First-principles data

GeSb4S7 (space group P-3m1), +1.5% biaxial strain in the (0001) plane; r²SCAN0; calculated bandgap: 1.49 eV
Hg2TlAlCl4 (space group Cm); r2SCAN (remark: doubtful); calculated bandgap: 1.91 eV
BeCd3Te4 (space group I-42m), +3.38% shear strain between [100] and [001]; PBEsol; calculated bandgap: 1.12 eV
tetragonal strontium titanate (space group I4/mcm, no. 140), -3% biaxial strain in the (001) plane; WC; calculated bandgap: 2.18 eV [experimental value: unstrained SrTiO3 (perovskite, I4/mcm): band gap = 3.22 eV (single crystal, 8 K, photoluminescence)]
Cs2LiBiI6 (space group Fm-3m, no. 225); HSE06; calculated bandgap: 2.82 eV
Ba2CdSe2F2 (space group P-4m2, no. 115), +1.2% shear strain between [100] and [001]; WC; calculated bandgap: 1.85 eV
TaAu5 (space group P4/mmm, no. 123), -1.5% uniaxial strain along [100]; LDA; calculated bandgap: 0.00 eV
CuNbN2 (space group R-3m, no. 166); PBEsol0; calculated bandgap: 1.87 eV [experimental value: optical gap = 1.3 eV (optical absorption onset)]
molybdenum oxydibromide (space group C2/m, no. 12), +1.2% biaxial strain in the (100) plane; PBEsol+DMFT; calculated bandgap: 0.00 eV
LiFe3C (space group Pm-3m, no. 221); PBEsol; calculated bandgap: 0.00 eV
ordered LaScHf0.5Zr0.5Pt2 (space group C222, no. 21); PBEsol; calculated bandgap: 0.00 eV
orthorhombic silicon diselenide (space group Ibam, no. 72), -3% biaxial strain in the (001) plane; HSE06@PBE; calculated bandgap: 2.38 eV [experimental value: unstrained SiSe2 (phase not stated): band gap = 2.4 eV]
germanium diphosphide (space group Pa-3, no. 205); PBEsol+SOC; calculated bandgap: 0.00 eV
Ga2S2Te (space group I41md, no. 109), -2% biaxial strain in the (110) plane; HSE06; calculated bandgap: 3.01 eV
tetradymite (Bi2Te2S), +6.75% shear strain between [1-100] and [0001]; M06-SX; calculated bandgap: 0.79 eV [experimental value: unstrained Bi2Te2S (R-3m): band gap = 0.22 eV (polycrystal, from the Seebeck coefficient against temperature)]
La2AgPtGa4Al8 (space group I4/mmm); r2SCAN; calculated bandgap: 0.00 eV